Computed values

crystal  space group  functional  volume per atom [Å³ per atom]  observed
Ac6OsO12  R-3, #148  r²SCAN  17.6  -
BiIn31Se32S16  Cm, #8  HSEsol  32.9  -
NaPb3Te4  Cmmm, #65  r2SCAN+rVV10  32.8  -
In24IrAs7Se48  P1, #1  r2SCAN+rVV10  27.3  -
Ba2AuInO4  P4/mmm, #123  r2SCAN+rVV10  18.2  -
half-Heusler PrPtBi  -  r2SCAN+rVV10  26.7  -
cubic perovskite lanthanum gallate  -  r²SCAN  11.7  LaGaO3 (Pnma): volume = 11.78 Å³/atom (diffraction)
GaAlO3  R32, #155  r²SCAN  9.1  -